First-principles data

Within r2SCAN+rVV10, the (100) surface of PdPS in Pbcn is found to have an ionization potential of 5.9 eV.
The (115) surface of Ti2ZnGe3 in Amm2 was studied in r2SCAN, where its surface energy equals 1.3 J/m2.
The (001) surface of SmRh2Ge2 in I4/mmm was studied in r2SCAN, where its surface energy equals 1.3 J/m2.
orthorhombic MgNi2P in No. 62 was studied in r2SCAN, where its density equals 5.71 g/cm³, its energy above competing phases equals -14 meV/atom, its cohesive energy equals 4.18 eV/atom and its states at Fermi level equals 0.35 per eV per atom.
the A15 trivanadium silicide (100) surface was studied in r2SCAN, where its surface energy equals 2.5 J/m2.
Within r2SCAN, Ag6AlF12 in R-3 is found to have a density of 5.69 g/cm³, an energy above competing phases of 9 meV/atom, a cohesive energy of 3.45 eV/atom and a states at Fermi level of 0.21 per eV per atom.
H-lanthanum borate in No. 11 was studied in HSE06, where its formation energy equals -3.2 eV/atom.
Within r2SCAN+rVV10, tetragonal NaAlS2 in No. 122 is found to have a formation energy of -1.4 eV/atom.
Within r2SCAN, the orthorhombic Nb3GaSi (131) surface in No. 65 is found to have a work function of 4.2 eV.
c-boron arsenide was studied in diffusion Monte Carlo on cohesion (with LDA's fixed nodes, against r2SCAN), where its correction by diffusion Monte Carlo to the cohesive energy equals 0.01 eV per atom.
Na2BSO4F3 in P-1 was studied in r2SCAN, where its bulk modulus equals 30 GPa.
Within r2SCAN, the hexagonal HfTa2B6 (0001) surface in No. 191 is found to have a surface energy of 3.0 J/m2.
Ti4Ta2C5 in C2/m was studied in r2SCAN+DMFT at 600 K with a fixed double counting, paramagnetic, where its paramagnet's gap by DMFT equals 0.0 eV, its mass enhancement by DMFT equals 1.08, its electronic heat capacity coefficient γ by DMFT, per formula unit equals 8.3 mJ/(mol K²), its instantaneous local moment by DMFT equals 1.508 μB and its lasting local moment by DMFT equals 0.04 μB.
Within derived from r2SCAN and from AFQMC on cohesion (with the RPA's size correction), beta-beryllium nitride is found to have a cohesive energy by AFQMC per volume of 0.7745 eV/Å³.
tetragonal BeAl2SiN4 in No. 121 was studied in HSE06, where its volume equals 9 Å³/atom.
Experimentally, Rb2AgVS4 (Fddd) has a volume of 28.16 Å³/atom (diffraction). Rb2AgVS4 in Fddd was studied in r2SCAN+rVV10, where its volume equals 27 Å³/atom.
trirutile LiFe2F6 in No. 102 (double counting: fixed, bands: pbesol, kelvin: 600) was studied in PBEsol+DMFT at 600 K with a fixed double counting, paramagnetic, where its paramagnet's gap by DMFT equals 0.8 eV, its paramagnet's largest lasting local moment along one axis by DMFT equals 4.63 μB and its largest instantaneous local moment along one axis by DMFT equals 4.66 μB.
Mn3WO6 in R-3 was studied in r2SCAN+U, where its density equals 6.18 g/cm³ and its energy above competing phases equals 14 meV/atom.
cubic Sc3Ni6Ge2 in No. 229 was studied in r2SCAN, where its calculated band gap equals 0.0 eV.
TiMoC2 in R-3m was studied in r2SCAN, where its volume equals 10 Å³/atom.
cubic RhZn7 in No. 225 was studied in r2SCAN (remark: the crystal is unstable), where its energy to give off solid Zn equals -0.21 eV per Zn atom.
Within HSE06, orthorhombic bismuth indate (BiInO3) in No. 62 is found to have a calculated least direct gap of 3.87 eV.
Within HSE06, orthorhombic GdV2O4 in No. 62 is found to have a calculated least direct gap of 1.66 eV, a density of 6.96 g/cm³ and an energy above competing phases of 56 meV/atom.
Within r2SCAN, MnGa2 in P4/mmm is found to have a density of 6.71 g/cm³, an energy above competing phases of 25 meV/atom, a cohesive energy of 3.13 eV/atom and a states at Fermi level of 0.38 per eV per atom.
Within r2SCAN, the (0001) surface of Ti10Sn3Sb3 in P-62m is found to have a surface energy of 1.2 J/m2.
orthorhombic Si2(CN2)N2 in No. 41 was studied in derived from diffusion Monte Carlo on cohesion (with LDA's fixed nodes) and from the RPA on formation and cohesion (on r2SCAN's orbitals), where its shortfall of the RPA's cohesive energy equals 0.29 eV per atom.
monoclinic TiVS3 in No. 11 was studied in r2SCAN, where its bulk modulus equals 68 GPa.
Within r2SCAN, cubic Ta3AlC in No. 221 (remark: the magnetic order is undecided) is found to have a largest atomic moment of 0.14 μB, a magnetisation of 0.17 T, a size of the spin polarisation at Fermi level of 4 % and a lead of parallel spins over the best other order of 3 meV per magnetic atom.
Within r2SCAN, orthorhombic Mg2Pt4Si3 in No. 64 is found to have a magnetic moment of 0.0 μB/atom.
Within r2SCAN+rVV10, orthorhombic K2ZnTe2 in No. 72 (gap: G0W0, wavelength: 589, thickness: 500) is found to have a calculated Kane energy of the transition across the least direct gap of 0.08 eV.
cubic TlZnF3 in No. 221 was studied in AFQMC on cohesion (against r2SCAN), where its correction by AFQMC to the cohesive energy equals 0.01 eV per atom.
Within r2SCAN, orthorhombic gallium monoxide (GaO) in No. 44 is found to have a density of 4.65 g/cm³, an energy above competing phases of 37 meV/atom and a cohesive energy of 4.57 eV/atom.